DFT results

With optB86b-vdW, we obtain for B2 cobalt aluminide [Pm-3m] (uniaxially strained by -1% along [001]) (remark: doubtful) a Fermi velocity averaged over the Fermi surface of 2.895 10⁵ m/s.

With r²SCAN, we obtain for fluorite-type titanium hydride ((001) plane strained biaxially by +2%) a cell volume per atom of 7.1 Å³/atom. Experiment gives unstrained TiH2 (Fm-3m) a volume of 7.25 Å³/atom (diffraction).

Calculations on SrNa [Pm-3m] with GGA-PBEsol yield a heat of formation of 0.03 eV per atom.

With PET-OMAD-S (machine-learned potential), we obtain for Al1 As1 In2 P2 [I-4m2] a polycrystalline shear modulus in the Voigt-Reuss-Hill approximation of 30.61 GPa, an isotropic Young's modulus in the Voigt–Reuss–Hill (VRH) scheme of 79.60 GPa, an elastic stiffness constant C11 of 115.4 GPa, an elastic stiffness constant C12 of 31.54 GPa, an elastic stiffness constant C13 of 52.73 GPa and an elastic stiffness constant C33 of 92.29 GPa.

With GGA-PBEsol, we obtain for B1 Li1 O4 Si1 [I-4] (at p = 10 GPa) a lowest zone-centre optic mode frequency (negative when imaginary) of 277.7 cm-1, a directionally averaged lattice thermal conductivity κL at 300 K of 35.66 W/m-K, a lattice thermal conductivity perpendicular to the c axis at 300 K of 35.44 W/m-K, a c-axis lattice thermal conductivity at 300 K of 36.10 W/m-K and an average lattice thermal conductivity of the isotopically pure crystal at 300 K of 36.36 W/m-K.

Calculations on MgGeN2 (magnesium germanium nitride) [R-3m] with GGA-PBEsol yield a ρ of 5.480 g/cc, a mean nearest-neighbor separation of 2.079 Å, a lattice parameter a of 2.965 Å, a unit-cell edge length c of 14.92 Å and a mean bond length between the Mg site and its 6 nearest neighbours of 2.197 Å. Measurements on MgGeN2 (Pna21) find a density of 4.41 g/cm³ (X-ray density, X-ray powder diffraction).

With rSCAN, we obtain for B1 lithium chloride a directionally averaged hole effective mass (harmonic mean) of 1.155 m₀.

With GGA-PBE, we obtain for zinc-blende cadmium telluride [F-43m] (at p = 1 GPa) a directionally averaged hole effective mass (harmonic mean) of 0.142 m₀. In experiments on CdTe (zincblende, F-43m) at ambient pressure, the hole mass is 0.66 m_e (77 K).

With r²SCAN, we obtain for Ir3 S2 Sn2 [R-3m] a lowest zone-centre optic mode frequency (negative when imaginary) of -37.24 cm-1.

With GGA-PBEsol, we obtain for MgZnO2 [R3m] (+0.75% uniaxial strain along [11-20]) a theoretical smallest direct gap of 1.611 eV. Experiment gives MgZnO2 (alloy, P63mc) a band gap of 4.5 eV (film).

With PET-OMAD-S+D3(BJ) (machine-learned potential), we obtain for As2 Ca1 Zn2 [P-3m1] a cell volume per atom of 19.4 Å³/atom. In the lab, As2 Ca1 Zn2 (P-3m1) shows a volume of 21.03 Å³/atom (diffraction).

With GGA-PBEsol, we obtain for Ge2 Pt1 W1 [Fm-3m] an average DOS within approximately ±0.2 eV of the Fermi level of 0.265 states/eV per atom, a Fermi velocity averaged over the Fermi surface of 6.614 10⁵ m/s, a polycrystalline shear modulus in the Voigt-Reuss-Hill approximation of 77.56 GPa, an isotropic Young's modulus in the Voigt–Reuss–Hill (VRH) scheme of 206.5 GPa, an elastic stiffness constant C11 of 352.8 GPa and an elastic stiffness constant C12 of 128.9 GPa.

Calculations on Ba3 Sr1 Te4 [Pm-3m] with GGA-PBEsol yield a transverse elastic wave velocity in the polycrystal of 1.893 km/s and a Debye temperature ΘD from the average sound velocity of 182.4 K.

With PET-MAD-S 1.6 (machine-learned potential), we obtain for Se4 Tl3 V1 [I-43m] a cell volume per atom of 30.1 Å³/atom.

With GGA-PBEsol, we obtain for GaAl2N3 [I4/mmm] (+3% uniaxial strain along [100]) an E(ε) − E(0) of 10.70 meV atom⁻¹ and a tension-positive uniaxial stress of 13.03 GPa.

With GGA-PBEsol, we obtain for rhombohedral germanium telluride ((11-20) plane strained biaxially by +3%) a polycrystalline shear modulus in the Voigt-Reuss-Hill approximation of 24.95 GPa, an isotropic Young's modulus in the Voigt–Reuss–Hill (VRH) scheme of 59.65 GPa, an E(ε) − E(0) of 12.94 meV atom⁻¹, an average of the two in-plane principal stresses (tension taken as positive) of 2.407 GPa, a Voigt-Reuss-Hill Poisson ratio ν_VRH of 0.196 and a polycrystalline longitudinal sound velocity of 3.296 km/s. In experiments on unstrained GeTe (R3m), the shear modulus is 20 GPa (resonant ultrasound spectroscopy at room temperature) and the Young's modulus is 50.9 GPa (resonant ultrasound spectroscopy at room temperature). In experiments on unstrained GeTe (rhombohedral, R3m), the Poisson's ratio is 0.25 (ceramic, 300 K, derived from ultrasonic sound velocities) and the longitudinal speed of sound is 3.384 km/s (ceramic, 300 K, ultrasonic flaw detector).